Calculated properties

Q: What does r²SCAN give for Fe2 Ge1 O5 [I41/amd, no. 141]?
A: The heat of formation is -1.63 eV per atom.

Q: What does HSE06 give for MgAl2TeSe3 [P1]?
A: The calculated E_g is 3.16 eV.

Task: estimate the PBEsol result for C4 Ta1 Tc4 Zr3 [Pma2, no. 28].
Answer: magnetic moment per atom 0.00 μB per atom

Task: estimate the r²SCAN+rVV10 result for CdO [P63/mmc].
Answer: volume 15.2 Å³ per atom
In experiments on CdO (Fm-3m), the volume is 12.94 Å³/atom (diffraction).